Simulation summary

When Cd4Se3S (space group P-43m) (+0.5% biaxial strain in the (001) plane) is calculated with CHGNet 0.3.0 (machine-learned potential), the energy relative to the unstrained cell is 0.038 meV/atom and the mean in-plane stress, positive in tension is 0.058 GPa. We ran PBE+U on Fe₁₁MgO₁₆ (space group Pmm2) and found that its lattice constant a is 6.097 Å, its lattice constant b is 6.099 Å and its lattice constant c is 8.506 Å. We ran DFT (PBEsol) on cadmium metastannate (space group C2/m) (+2.4% equibiaxial strain in (100)) and found that its energy relative to the unstrained cell is 6.244 meV/atom and its mean in-plane stress, positive in tension is 3.098 GPa. When unstrained ZnO (P63mc) is measured, the volume is 11.90 Å³/atom (293 K, diffraction). We ran PET-OMat-S (machine-learned potential) on rock-salt zinc oxide (-1.6% equibiaxial strain in (001)) and found that its volume is 10.1 Å³/atom. When AlRu₈Ta₃ (space group R3m) is calculated with r2SCAN meta-GGA, the computed band gap is 0.00 eV. We ran SevenNet-0 (machine-learned potential) on CrN₃NbZr (space group I4mm) (remark: not the ground state) and found that its formation energy is -0.99 eV/atom. When B2 FeRh (space group Pm-3m) is calculated with CHGNet 0.3.0 (machine-learned potential) (remark: without LO-TO splitting), the highest zone-center phonon frequency is 105 cm-1. When Cs3Mn2FeF9 (space group P63/mmc) is calculated with PBE+U, the net magnetic moment is 0.00 μB/atom. As measured, AlPO4 (phase not stated) has an optical gap of 8.1 eV. When berlinite aluminum phosphate (space group P3₁21) is calculated with HSE06@PBE, the computed band gap is 7.46 eV. When Cl₈HfZr (space group P2) (+1.5% equibiaxial strain in (001)) is calculated with DFT-LDA (remark: doubtful), the mean electron effective mass is 4.93 m_e. Measurements on unstrained ZnCO3 (R-3c) find a highest zone-centre phonon of 1408 cm⁻¹ (powder, Raman). When calcite-type zinc carbonate (+1.6% equibiaxial strain in (0001)) is calculated with DFT (PBEsol) (remark: without LO-TO splitting), the highest zone-center phonon frequency is 1386 cm-1. We ran DFT (PBEsol) on CuTa (space group Pm-3m) and found that its volume is 14.6 Å³/atom.